Calculated properties

AlAs₂Ga₂P in P3m1, no. 156, (11-20) biaxial strain, ε = -1.5% by DFT (r2SCAN) → cell volume per atom 21.5 A^3/atom
Al₃CuIrNi in P4mm, no. 99 by DFT-PBEsol → crystallographic density Dx 8.634 g/cm3, mean distance to the closest neighbouring atom 2.528 Å, cell length a 2.944 Å, c lattice constant 8.774 Å, average Cu-site bond length (14 nearest neighbors) 2.721 Å
S₄Ta₃ in C2/m, no. 12, -2% uniaxial strain parallel to [100] by DFT-PBE → calculated Eg 0.00 eV
CdO₃Si in R-3c, no. 167 by MACE-MPA-0 (machine-learned potential) → cell volume per atom 9.5 A^3/atom; vs lab value: CdO3Si (P21/c): volume = 12.62 Å³/atom (293 K, diffraction)
Co₂FeSn₃ in Cmmm, no. 65 by DFT-PBE → total magnetic moment per atom 0.59 μB per atom
Cu₂GaSe₄V in I-4, no. 82 by HSEsol → calculated Eg 1.69 eV
MoRh₆W in P-6m2, no. 187 by MACE-MPA-0 (machine-learned potential) → cell volume per atom 14.3 A^3/atom
Ge₃NbSi₃W₂ in I4mm, no. 107 by optB88-vdW → cell volume per atom 15.1 A^3/atom
MgCdHfGeO6 in R3 by SevenNet-0 (machine-learned potential) → bulk elastic modulus 170 GPa
willemite-II Si3N4 in I-43d by DFT (LDA) (remark: doubtful: it includes the strain energy of another functional's geometry) → ΔE relative to P31c 76.57 meV atom⁻¹
Na2HgO2 in I4/mmm by DFT-PBE → low-frequency dielectric constant 7.2
InP₆Sc₃Y₂ in Cm, no. 8 by DFT (r2SCAN) → DOS within ~0.4 eV of EF 0.111 states/eV per atom
IrMn in C2/m, no. 12 by DFT-PBEsol → total magnetic moment per atom 0.00 μB per atom
O₅Ti₄ in I4/m, no. 87 by revPBE → DOS within ~0.2 eV of EF 0.449 states/eV per atom
Mn₃Pd₅Sn₂ in R-3m, no. 166 by DFT-PBE → cell volume per atom 16.3 A^3/atom
AlCdInO₄ in R3m, no. 160, (11-20) biaxial strain, ε = -0.8% by DFT-PBEsol → effective mass of electrons 0.22 m0
GeO₈SiSn₂ in Cmmm, no. 65, +1.2% uniaxial strain parallel to [001] by DFT-PBEsol (remark: without LO-TO splitting) → top zone-centre optical mode 798 cm^-1
Al₂C₃N₃V₈ in P3m1, no. 156, using the Ti₈Al₂C₃N₃ cell parameters by DFT-PBEsol → DOS within ~0.4 eV of EF 0.639 states/eV per atom
Fe₂O₃ in R-3c, no. 167 by DFT (LDA) → DOS within ~0.2 eV of EF 0.821 states/eV per atom, near-EF spin polarization -97.33 %, maximum atom-resolved spin moment 0.907 μ_B; vs lab value: ordered moment = 5 μB (α, corundum, for Fe)
Ge₂HfO₈Zr in I-4, no. 82, biaxially strained by +1.6% in the (001) plane, cell otherwise fixed by DFT-PBEsol (remark: doubtful) → harmonic mean of the directional hole effective masses 4.938 m0
AlC₂Ta₃ MAX phase, +3% uniaxial strain parallel to [0001] by MACE-MPA-0 (machine-learned potential) → cell volume per atom 13.3 A^3/atom; vs lab value: unstrained AlC2Ta3 (P63/mmc): volume = 13.32 Å³/atom (293 K, diffraction)
cubic BaO₃Zr by DFT-PBE → E_form -3.29 eV/atom; vs lab value: formation enthalpy = -1780 kJ/mol, or -3.689 eV/atom (298 K, Barin's thermochemical tables)
purple plague (Al₂Au) by DFT (r2SCAN) → lowest optical phonon frequency at Γ (imaginary shown as negative) 230.8 cm^-1
Ga₆InN₈Y in C2/m, no. 12 by SevenNet-0 (machine-learned potential) (remark: without LO-TO splitting) → top zone-centre optical mode 634 cm^-1
MgPbO2 in P4mm by SCAN → harmonic mean of the directional hole effective masses 1.288 m0
CaCu5-type Cu₅La by DFT-PBEsol → DOS within ~0.2 eV of EF 0.682 states/eV per atom
FeNaO₆Y₂ in R-3, no. 148, +3% strain along the [0001] axis, no transverse cell relaxation by PBEsol+U → total magnetic moment per atom 0.30 μB per atom
Zn4SSe2Te in C2 by Stillinger-Weber (force field) → cell volume per atom 23.5 A^3/atom
MoNTi in C2, no. 5 by SevenNet-l3i5 (machine-learned potential) → modulus of rigidity (Hill average) 85.62 GPa, Hill-averaged Young's modulus 227.4 GPa, maximum phonon frequency at Γ (simulation cell) 588.0 cm^-1, relative energy vs. I-4m2 ordering 4.382 meV atom⁻¹, Poisson's ratio (Voigt–Reuss–Hill average) 0.328, polycrystalline longitudinal sound velocity 6.819 km s⁻¹
CoNiSi₄ in C2/m, no. 12, (001) biaxial strain, ε = +0.75% by DFT-PBEsol → cell length a 12.59 Å, b 3.797 Å, c lattice constant 6.501 Å, crystallographic density Dx 4.997 g/cm3, mean distance to the closest neighbouring atom 2.298 Å, shortest bond length from Si to its first coordination sphere 2.280 Å
MoS₄W, two-dimensional (2D) nanosheet, in-plane εxx = εyy = +3% by DFT-PBEsol → strain energy 26.23 meV atom⁻¹, avg. in-plane σ2D (tension > 0) 4.787 N/m
zinc-blende AlP in F-43m, +0.8% uniaxial strain along [110] by DFT-PBEsol → calculated Eg 1.40 eV; vs lab value: unstrained AlP (F-43m): band gap = 2.45 eV (300 K)